Simulation summary

| formula | symmetry | case | method | result | measured |
|---|---|---|---|---|---|
| Ti8C5 | R-3m | at 12 GPa | DFT (PBE) | mean atomic volume 11.7 Å^3/atom | - |
| BiF3 | Pnma | -4.5% biaxial strain in the (001) plane | DFT (PBE) | cell parameter a 6.255 Å; b-axis length 6.785 Å; length of lattice vector c 5.524 Å; ρ_calc 7.534 g/cc; mean nearest-neighbour distance 2.277 Å; distance from fluorine to the closest atom in its first coordination shell 2.238 Å | BiF3 (Pnma): a = 6.56, b = 7.017, c = 4.845 Å (powder XRD, on the paper's own axes); unstrained BiF3 (phase not stated): density 8.3 g/cm³ |